1. tetragonal NaLaTe2O8 (I-4): HSE06 hybrid DFT mean atomic volume 14 Å^3/atom
2. Y18Cu6ZrSi5S42 (R3): r²SCANh calculated energy gap including spin-orbit interaction 2.75 eV, ρ_calc 4.04 g/cc, formation energy with respect to competing phases 16 meV/atom
3. triclinic Bi8Zn16NbV7O48 (P1): r2SCAN meta-GGA enthalpy of formation -1.9 eV per atom
4. tetragonal MgGeAs2 (magnesium germanium arsenide) (I-42d), (102)-oriented surface: r²SCAN+rVV10 surface energy σ 0.8 J/m^2
5. CuAl7Ti8N16 (P-1): DFT (PBEsol) total magnetic moment per atom 0.0 μB per atom
6. monoclinic Ag11CuV12F72 (C2/m): HSE06 hybrid DFT calculated band gap Eg 0.1 eV
7. tetragonal LaPd2Sb2 (P4/nmm), (112)-oriented surface: r2SCAN meta-GGA WF 4.1 eV
8. L12 HfIr3, (111)-oriented surface: r2SCAN meta-GGA r2SCAN-calculated hydrogen adsorption energy ΔE_H -0.878 eV
9. Cu2VO5 (P21/c): r²SCAN+U+rVV10 modulus of elasticity in shear 32 GPa, Young's modulus 81 GPa
10. tetragonal Pr4SbTe3 (I4/mmm): r2SCAN meta-GGA enthalpy of formation -1.7 eV per atom
11. HgCdO2 (C2/m): r2SCAN meta-GGA mean atomic volume 16 Å^3/atom; vs expt.: volume 15.04 Å³/atom (diffraction)
12. rhombohedral TaNb6In (R-3m): r2SCAN meta-GGA B0 173 GPa
13. alpha-Al4SiC4: derived from a search for surface states (r²SCAN) (remark: may differ on a face or cut of like energy; a learned potential puts a cut that couldn't be used 0.64 J/m² lower) bulk bandgap retention at the surface with a semilocal functional 0.00 %
14. tetragonal In7RhAs8S32 (I-4): r²SCAN+rVV10 B0 23 GPa
15. chalcopyrite zinc germanium arsenide: r2SCAN meta-GGA mean atomic volume 23 Å^3/atom; vs expt.: volume 22.40 Å³/atom (diffraction)
16. orthorhombic ReO2F3 (rhenium dioxide trifluoride) (Cmce): r²SCAN+rVV10 ρ_calc 5.07 g/cc, formation energy with respect to competing phases 18 meV/atom, E_coh per atom 4.87 eV per atom
17. monoclinic ordered Hf0.5Ti2.5C2 (C2/m): r2SCAN meta-GGA modulus of elasticity in shear 117 GPa, Young's modulus 288 GPa
18. tetragonal PrMg6Si2 (P4/mmm), (112)-oriented surface: RPBE (remark: on (112), N next to Mg, H to Si) final-state energy EFS for NH3 dissociation (adjacent fragments, RPBE) -0.66 eV
19. hexagonal Ba3Co(CN)3 (P6_3/m), temperature: 300, carriers: electrons, doping: 19: r2SCAN meta-GGA longitudinal modulus M passed to AMSET 89 GPa
20. tetragonal MgMnGe (P4/nmm): r2SCAN meta-GGA mean energy for a set of vacant lattice sites 1.48 eV
21. cubic ZrNbTc2 (Fm-3m): r2SCAN meta-GGA B0 215 GPa
22. TiSe3 (P21/m), (100) surface: r²SCAN+rVV10 surface energy σ 0.3 J/m^2
23. orthorhombic ordered In0.2Al0.8Sb (Imm2), (100)-oriented surface: RPBE nitrogen adsorption energy calculated with the RPBE functional 0.64 eV
24. hexagonal MgPdCd (P6_3/mmc), (11-20)-oriented surface: r2SCAN meta-GGA WF 4.1 eV
25. monoclinic zinc tungstate: r2SCAN meta-GGA ρ_calc 7.91 g/cc, formation energy with respect to competing phases -54 meV/atom, E_coh per atom 5.61 eV per atom; vs expt.: density 7.872 g/cm³ (sanmartinite, X-ray density)
26. orthorhombic NaCu2Ga3 (Cmcm), (100)-oriented surface: r2SCAN meta-GGA molecular NH3 adsorption energy (DFT, r2SCAN) -0.53 eV
27. orthorhombic TiW3 (Immm): r2SCAN meta-GGA modulus of elasticity in shear 94 GPa, Young's modulus 252 GPa
28. monoclinic ScMg11Zn (C2/m): r2SCAN meta-GGA total magnetic moment per atom 0.0 μB per atom
29. orthorhombic ThSn2 (Cmcm), (021)-oriented surface: r2SCAN meta-GGA WF 4.3 eV
30. monoclinic SrSm2Mo4O16 (C2/c): HSE06 hybrid DFT (remark: 4f levels left out) calculated band gap Eg 4.9 eV
31. orthorhombic BiSb3S6 (Pmc2_1): r²SCAN+rVV10 enthalpy of formation -0.3 eV per atom
32. trigonal MgSb4Te7 (P-3m1), (10-13)-oriented surface: r2SCAN meta-GGA surface energy σ 0.3 J/m^2